Computed values

| Formula | Symmetry | System | Functional | Incompressibility [GPa] | observed |
|---|---|---|---|---|---|
| lithium alanate | Pbcn, no. 60 | - | r²SCAN | 41 | - |
| cobalt(III) oxide hydroxide | R3m, no. 160 | spin-restricted | r2SCAN+U | 151 | - |
| CuCr4VOS7 | R3m, no. 160 | - | r²SCAN | 78 | - |
| MgPt7 | Fm-3m, no. 225 | - | r²SCAN | 242 | - |
| SrB2O3(OH)2 | P21/c | - | r2SCAN+rVV10 | 121 | - |
| YSc(BO3)2 | R-3, no. 148 | - | r²SCAN | 161 | - |
| Ta3W | P4/mmm | - | r²SCAN | 226 | - |
| lanthanum sesquioxide | Pbcn, no. 60 | - | r²SCAN | 124 | La2O3 (P-3m1): bulk modulus = 113 GPa (powder, high-pressure equation of state) |
| Fe3GaAl2 | Pmmm, no. 47 | - | r²SCAN | 137 | - |
| Li3Pd2Ga4 | P-3m1, no. 164 | - | r²SCAN | 88 | - |
| TiVNi4Zn2Sb4 | P-42m, no. 111 | - | r²SCAN | 121 | - |
| KCuCl3 | Cmcm | - | r2SCAN+U | 25 | - |
| Mn2GeO4 | Pnma | - | r²SCAN | 122 | bulk modulus = 123 GPa (olivine, powder, 300 K, high-pressure synchrotron x-ray diffraction) |
| manganous bromide | R-3, no. 148 | - | r2SCAN+U+rVV10 | 21 | MnBr2 (P-3m1): bulk modulus = 18.7 GPa |
| YFeSi2 | Cmcm | - | r²SCAN | 117 | - |
| La2MnGa10 | I4/mmm | - | GGA-PBEsol | 79 | - |
| Ni3V2O6 | C2/m, no. 12 | - | r²SCAN | 174 | - |
| Fe2Si2O7 | C2/m | - | r2SCAN+U | 186 | - |
| Y6Co13Cu5 | P-3m1, no. 164 | - | r²SCAN | 123 | - |
| Rb3Li4TlCo6W4O22 | P1 | - | r2SCAN+U | 44 | - |
| TlFeO3 | P63/mmc, no. 194 | - | r2SCAN+rVV10 | 174 | - |
| CuCr4VS8 | Pmma, no. 51 | - | r²SCAN | 97 | - |
| Cs2Ag4CdFe6F26 | Cm, no. 8 | - | r²SCAN | 45 | - |
| Mg2TiO3 | P-3m1, no. 164 | - | r2SCAN+U | 164 | - |